Calculated properties

Compound & Space group & Method & Result & experiment \\
\hline
RbAg3S2 & C2/m & r²SCAN+rVV10 & density ρ 5.81 g cm⁻³; signed distance to the hull of all other phases (positive above) 1 meV per atom; atomization energy per atom 3.24 eV per atom & - \\
WMn2Co4Ga & P4/mmm & r2SCAN & density ρ 10.22 g cm⁻³; atomization energy per atom 4.69 eV per atom; electronic density of states at the Fermi level N(EF) 0.34 per eV per atom & - \\
BPN2F2 & Pc & optB86b-vdW & mean atomic volume 10.7 Å³ per atom & - \\
Hf3CoRh2As3 & P3m1 & r2SCAN & E_f -0.97 eV per atom & - \\
molybdenum monoboride & P-6m2 & PBE & density ρ 7.76 g cm⁻³; signed distance to the hull of all other phases (positive above) 572 meV per atom; atomization energy per atom 6.22 eV per atom; electronic density of states at the Fermi level N(EF) 0.89 per eV per atom & MoB (tetragonal, I41/amd): density = 8.77 g/cm³ (X-ray density) \\
ZrCr4P2 & P4_2/mnm & r2SCAN & net magnetic moment μ 0.00 μB/atom & - \\
Cs2CuRhI6 & Fm-3m & r2SCAN & net magnetic moment μ 0.00 μB/atom & - \\
Fe2AlB2 & Cmmm & r2SCAN & density ρ 5.88 g cm⁻³; atomization energy per atom 5.37 eV per atom; electronic density of states at the Fermi level N(EF) 0.131 per eV per atom & - \\
NbTc2Si & Fm-3m & r2SCAN & density ρ 9.10 g cm⁻³; signed distance to the hull of all other phases (positive above) 26 meV per atom; atomization energy per atom 6.40 eV per atom; electronic density of states at the Fermi level N(EF) 0.65 per eV per atom & - \\
La2CrO6 & Ccce & r2SCAN & density ρ 5.39 g cm⁻³; signed distance to the hull of all other phases (positive above) 18 meV per atom; atomization energy per atom 6.17 eV per atom & - \\
scheelite-type sodium gadolinium double tungstate & I-4 & r2SCAN & E_f -2.73 eV per atom & - \\
calcium silicon nitride & P4_12_12 & HSE06 & theoretical Eg 4.36 eV & CaSiN2 (Pbca): optical gap = 4.5 eV (at an unstated temperature, by diffuse reflectance) \\
K2NiF4-type dicalcium germanate & - & r²SCAN+rVV10 & bulk modulus B 160 GPa & - \\
europium orthochromite (EuCrO3) & - & r²SCAN+U & maximum local magnetic moment 6.07 Bohr magnetons; magnetization 0.00 T; energy advantage of parallel spin alignment over the best alternative arrangement -9 meV per magnetic atom & - \\
Li2Mn3Te4 & I-42m & HSE06 & net magnetic moment μ 0.56 μB/atom & - \\
BaMgSnS4 & I-4 & PBE & E_f -1.21 eV per atom & - \\
RbFe2Te3 & Cmcm & PBE & E_f -0.35 eV per atom & - \\
AgBPO2F5 & P1 & r2SCAN & density ρ 3.10 g cm⁻³; signed distance to the hull of all other phases (positive above) 25 meV per atom; atomization energy per atom 4.71 eV per atom & - \\
HgTiI3 & P-6c2 & r²SCAN+rVV10 & E_f -0.65 eV per atom & - \\
Ta5IrB2 & I4/mcm & PBE & density ρ 15.83 g cm⁻³; signed distance to the hull of all other phases (positive above) 131 meV per atom; atomization energy per atom 8.09 eV per atom; electronic density of states at the Fermi level N(EF) 0.57 per eV per atom & - \\
Sr4MnO5 & R-3m & r²SCAN+U & density ρ 4.83 g cm⁻³; signed distance to the hull of all other phases (positive above) 90 meV per atom & - \\
Mg3Mn2VO6 & C2 & r²SCAN+U & theoretical min. direct gap 2.17 eV & - \\
rhodium(VI) fluoride & Im-3m & r2SCAN & maximum local magnetic moment 1.34 Bohr magnetons; magnetization 0.00 T; energy advantage of parallel spin alignment over the best alternative arrangement -1 meV per magnetic atom & - \\
CsH4 & P63/m & r2SCAN & net magnetic moment μ 0.00 μB/atom & - \\
hexagonal barium titanium selenide & - & r2SCAN & E_f -1.75 eV per atom & - \\
Cs2UPoO6 & Fm-3m & r2SCAN & mean atomic volume 17.0 Å³ per atom & - \\
VReF6 & P4/mmm & r²SCAN+U & E_f -2.53 eV per atom & - \\
NaBaAlH6 & F-43m & r2SCAN & E_f -0.38 eV per atom & - \\
LiCaVO4 & I-4 & r²SCAN+U & E_f -2.77 eV per atom & - \\
Na2(ClO4)F & Pnma & r2SCAN & mean atomic volume 14.3 Å³ per atom & - \\
K4Zn3Ga2Sb3 & P-6m2 & r²SCAN+rVV10 & density ρ 3.92 g cm⁻³; signed distance to the hull of all other phases (positive above) 44 meV per atom; atomization energy per atom 2.33 eV per atom; electronic density of states at the Fermi level N(EF) 0.20 per eV per atom & - \\
LiMnFeF6 & P321 & r²SCAN+U & maximum local magnetic moment 4.21 Bohr magnetons; magnetization 0.00 T; energy advantage of parallel spin alignment over the best alternative arrangement -54 meV per magnetic atom & - \\